Compound; Symmetry; Case; experimental value; Method; Remark; Result
tetragonal RuCu3; I4/mmm, no. 139; -; -; HSE; -; calculated E_g 0.00 eV
matlockite-type BaFI; P4/nmm, no. 129; -; volume = 28.74 Å³/atom (diffraction); PET-MAD-S 1.6 (machine-learned potential); -; mean atomic volume 29.2 Å3/atom
rhombohedral CdAlSbSe; R3m, no. 160; biaxial ε_∥ = -3%, (0001) plane; -; evGW0@r2SCAN; -; calculated lowest direct band-gap energy E_dir 1.432 eV
Ni7Ge; Fm-3m; -; -; r²SCAN; -; min. optical phonon freq. at Γ (imag. as negative) 133.5 cm^-1
La3In2; Immm; -; -; HSE; -; mean atomic volume 32.4 Å3/atom
orthorhombic Ca2Pd2Mg; Immm, no. 71; -; -; r2SCAN+D3(BJ)-ATM; -; mean atomic volume 22.3 Å3/atom
trigonal InAlAsSb; P3m1, no. 156; -; -; r²SCAN; -; "min. optical phonon freq. at Γ (imag. as negative) 46.91 cm^-1; orientation-averaged phonon thermal conductivity at 300 K 20.62 W/m-K; lattice thermal conductivity κ_⊥ (normal to c) at 300 K 22.02 W/m-K; c-axis component of the lattice thermal conductivity tensor at 300 K 17.83 W/m-K; average κ_L at 300 K (isotopically pure) 20.79 W/m-K"
LiHfRhPb; F-43m; -; -; r²SCAN; -; ΔH_f -0.55 eV/atom
trigonal Mg3Ga3Si2TaO14; P321, no. 150; -; -; GGA-PBEsol; -; ΔH_f -2.50 eV/atom
rhombohedral ErScO2; R-3m, no. 166; -; -; MS-B86bl; -; ΔH_f -2.78 eV/atom
LaAuSn; F-43m; -; -; RPA@r2SCAN; -; ΔH_f -0.87 eV/atom
rhombohedral AgNO3; R-3c, no. 167; under +3% shear between [0001] and [11-20]; unstrained AgNO3 (Pbca): refractive index = 1.744 (293 K); r²SCAN; -; "min. optical phonon freq. at Γ (imag. as negative) -46.93 cm^-1; average high-frequency dielectric constant 3.477; direction-averaged n(0) 1.865"
antiperovskite Ni3ZnC; -; -; -; r²SCAN; -; electronic DOS in a window of about ±0.2 eV centered on the Fermi energy 0.912 states/eV per atom
hexagonal CaNiSi2; P6_3/mmc, no. 194; -; -; SOGGA; -; electronic DOS in a window of about ±0.2 eV centered on the Fermi energy 0.321 states/eV per atom
monoclinic Sc4O4I3Br; Cm, no. 8; -; -; rVV10; doubtful: the cell and its end members may not have kept one structure; mixing enthalpy with respect to C2/m ScOI and C2/m ScOBr -5.500 meV per atom
tetragonal Mg6PtAg; I4/mmm, no. 139; -; -; HSE; -; electronic DOS in a window of about ±0.2 eV centered on the Fermi energy 0.245 states/eV per atom
cubic MgHfIrTl; F-43m, no. 216; -; -; r²SCAN; without LO-TO splitting; maximum zone-center phonon frequency (no LO-TO splitting) 273 cm^-1
MgZn2Se3; I-4m2; -2% biaxial strain in the (001) plane; -; WC; -; "strain energy E_s 4.495 meV per atom; half-trace of the in-plane stress tensor (compression negative) -1.403 GPa"
tetragonal Cu2InGaSe4; I-42m, no. 121; -; -; MACE-MPA-0+D3(BJ) (machine-learned potential); -; mean atomic volume 23.0 Å3/atom
tetragonal BaNiRhGe2; I-4m2, no. 119; -; -; optB86b-vdW; -; mean atomic volume 20.5 Å3/atom
monoclinic CaWO4; P2/c, no. 13; biaxial ε_∥ = -0.8%, (100) plane; unstrained CaWO4 (scheelite, I41/a): refractive index = 1.92 (at 589 nm, mean index); HSE06+BSE; -; "E_b (lowest direct exciton) 1.391 eV; first bright exciton energy E_X 4.304 eV; refractive index at 589 nm including excitonic effects 2.125"
Tl3NbO4; Imm2; at 2 GPa; -; r²SCAN; -; "maximum first-shell bond length around thallium 2.738 angstrom; ΔV/V_0 -6.827 %"
rhombohedral Cs2AuBr; R3m, no. 160; keeping the Cs2AuI lattice; -; RS-DDH; -; calculated lowest direct band-gap energy E_dir 4.796 eV
cubic MgHfNi2; Fm-3m, no. 225; -; -; HSE; without LO-TO splitting; maximum zone-center phonon frequency (no LO-TO splitting) 296 cm^-1
Ta2CoAl3; R-3m; -; -; WC; -; ΔH_f -0.40 eV/atom
trigonal KRhSe2; P-3m1, no. 164; -; -; HSE; -; ΔH_f -0.93 eV/atom
B20 RuSi; -; -; -; PBEsol+DMFT; -; "largest long-lived d-shell local moment in the paramagnetic state 0.063 μB; max. instantaneous d moment 1.419 μB"
trigonal AlB2P2Sb; P3m1, no. 156; -; -; GGA-PBEsol; without LO-TO splitting; maximum zone-center phonon frequency (no LO-TO splitting) 709 cm^-1
tetragonal AgBiF4; I4_1/amd, no. 141; biaxial ε_∥ = +2.4%, (001) plane; -; CAM-B3LYP; -; "calculated lowest direct band-gap energy E_dir 8.260 eV; strain energy E_s 6.330 meV per atom; half-trace of the in-plane stress tensor (compression negative) 2.697 GPa"
cubic V8N; Fm-3m, no. 225; -; -; GGA-PBEsol; -; electronic DOS in a window of about ±0.2 eV centered on the Fermi energy 1.502 states/eV per atom
orthorhombic MgTa2O5; Cmcm, no. 63; -; -; r²SCAN; -; ΔH_f -2.65 eV/atom
cubic MnGa4; Im-3m, no. 229; -; -; HSE; -; mean atomic volume 18.1 Å3/atom